formula  space group  case  method  remark  result  experimental value
rhombohedral g-tricarbon tetranitride  -  -  r²SCAN+rVV10  -  calculated Kane energy parameter of the lowest vertical band-to-band transition 0.04 eV  -
double perovskite ZnSr2TeO6  No. 87  -  r2SCAN  -  net magnetic moment μ 0.0 μB/atom  -
MgLi2H4  No. 55  -  r²SCAN+rVV10  -  net magnetic moment μ 0.0 μB/atom  -
matlockite-type lead bromide fluoride  -  -  rev-vdW-DF2  -  net magnetic moment μ 0.0 μB/atom  -
AuCsSe2  No. 15  -  r²SCAN, of the electrons alone, at long wavelengths  -  birefringence 0.496; index of refraction 2.274  -
Al3Ca4NaO9  No. 148  -  r2SCAN  -  net magnetic moment μ 0.0 μB/atom  -
TiSiS4  No. 12  -  r²SCAN+rVV10  without LO-TO splitting  top zone-centre optical mode 572 cm⁻¹  -
Mg5NaAs  No. 129  -  r²SCAN+rVV10  -  volume 23 Å³/atom  -
LaNiN  P42/mmc  -  r2SCAN  -  volume 16 Å³/atom  -
BiPbNa2  No. 225  -  r²SCAN+rVV10  -  volume 27 Å³/atom  -
AlCa  No. 63  -  r²SCAN, from the optical spectrum  -  plasma frequency of the Drude term 4.26 eV  -
Ti7C3O5  No. 156  -  r²SCAN+rVV10  -  crystal density 4.86 g cm⁻³; energy above the lowest-energy combination of other phases 93 meV/atom; cohesive energy E_c 6.99 eV atom⁻¹; DOS at E_F 0.50 per eV per atom  -
olivine-type beryllium aluminium oxide  -  -  r2SCAN  -  enthalpy of formation -3.2 eV atom⁻¹  formation enthalpy -2301 kJ/mol (298 K, Kubaschewski's thermochemical tables)
Li2PbGeS4  P4122  -  r2SCAN  -  enthalpy of formation -0.8 eV atom⁻¹  -
ScRbF4  No. 123  -  HSE06  -  calculated smallest direct gap 8.31 eV  -
NiK2S2  No. 71  start: r²SCAN  GW (G0W0@r²SCAN)  -  calculated band-gap energy 1.9 eV  -
CrAuGeS4  No. 10  -  r2SCAN  -  site magnetic moment (max.) 2.61 μ_B; saturation magnetic polarisation J_s 0.00 T; energy of the lowest non-ferromagnetic order relative to the ferromagnetic state -50 meV per magnetic atom  -
K2Zn2BiP  Pmm2  -  HSE06  -  calculated smallest direct gap 0.32 eV  -
AlGaCl6  No. 149  -  r²SCAN+rVV10  -  net magnetic moment μ 0.0 μB/atom  -
magnesium dicarbide  No. 136  -  HSE06  -  calculated smallest direct gap 3.91 eV  -
beta-strontium carbodiimide  No. 166  -  HSE06  -  calculated band-gap energy 4.3 eV  -
RuMg2H6  No. 12  -  r2SCAN  -  volume 8 Å³/atom  -
InLa3I3  No. 221  -  r²SCAN+rVV10  -  enthalpy of formation -1.3 eV atom⁻¹  -
LaYSc  R3m  -  r2SCAN  -  calculated band-gap energy 0.0 eV  -